Calculated properties

At the HSE06@PBE level, ordered Cd₀.₇₅Hg₀.₂₅S (P3m1) shows a computed largest spacing between adjacent energy levels near the Fermi level of 1.521 eV and a computed E_LUMO − E_HOMO of 1.521 eV.
When unstrained MoTe2 (2H, P63/mmc) is measured, the band gap is 1.0 eV (indirect, bulk). At the HSE06@PBE level, 2H-MoTe₂ (ε_biaxial = +2%, strain plane (0001)) shows a computed largest spacing between adjacent energy levels near the Fermi level of 1.001 eV and a computed E_LUMO − E_HOMO of 1.001 eV.
At the B3LYP level, nevskite (BiSe) (P-3m1) shows a computed largest spacing between adjacent energy levels near the Fermi level of 0.620 eV and a computed E_LUMO − E_HOMO of 0.620 eV.
According to HSE06@PBE, a 2D form of ordered WS₁.₅Se₀.₅ has a computed largest spacing between adjacent energy levels near the Fermi level of 2.456 eV and a computed E_LUMO − E_HOMO of 2.456 eV.
According to PBE0, N substituting for O (next to 1 Hf and 1 Sn) in HfSnO4 (Pmma) (12.5% N) has a computed largest spacing between adjacent energy levels near the Fermi level of 3.499 eV, a computed E_LUMO − E_HOMO of 3.499 eV, a net spin magnetic moment per cell of 1 μ_B and a maximum local spin moment of 0.598 μ_B.
According to vdW-DF-cx, a neutral selenium monovacancy (site 1 of 4) in ordered W₀.₇₅Mo₀.₂₅Se₂ (P6̄m2) (36-atom simulation cell) has a computed largest spacing between adjacent energy levels near the Fermi level of 0.649 eV and a computed E_LUMO − E_HOMO of 0.649 eV.
At the HSEsol level, ordered Hf₀.₅Zr₀.₅SiO₄ (I4̄m2) shows a computed largest spacing between adjacent energy levels near the Fermi level of 6.472 eV and a computed E_LUMO − E_HOMO of 6.472 eV.
At the PBE level, a vanadium-on-zirconium substitution in ordered BaHf₀.₅Zr₀.₅O₃ (Fm3̄m) (doped with 14.3% vanadium) (remark: doubtful: the cell's symmetry or starting geometry may have kept it from a lower structure) shows a computed largest spacing between adjacent energy levels near the Fermi level of 1.653 eV and a computed E_LUMO − E_HOMO of 0.449 eV.
At the r2SCAN level, a neutral zinc antisite on the selenium site in ordered ZnS₀.₅Se₀.₅ (P4̄m2) (32-atom simulation cell) shows a computed largest spacing between adjacent energy levels near the Fermi level of 1.598 eV and a computed E_LUMO − E_HOMO of 1.598 eV.
At the PBEsol level, a neutral Al-on-Sc antisite (site 2 of 2) in Sc2YAlO6 (Cm) (30-atom cell) shows a computed largest spacing between adjacent energy levels near the Fermi level of 3.868 eV and a computed E_LUMO − E_HOMO of 3.868 eV.
In the lab, undoped Na2PdC2 (P-3m1) shows a smallest direct gap of 2.09 eV (powder, diffuse reflectance). At the HSE06 level, a boron-on-carbon substitution in Na₂PdC₂ (P3̄m1) (-1.2% biaxial strain in the (0001) plane (indexed on the ordered cell), 16.7% B doping) shows a computed largest spacing between adjacent energy levels near the Fermi level of 0.815 eV, a computed E_LUMO − E_HOMO of 0.000 eV, a net spin magnetic moment per cell of 1 μ_B and a maximum local spin moment of 0.239 μ_B.
According to revPBE, the neutral bismuth self-interstitial in LaSc₂BiO₆ (R3) (30-atom simulation cell) has a computed largest spacing between adjacent energy levels near the Fermi level of 0.661 eV and a computed E_LUMO − E_HOMO of 0.394 eV.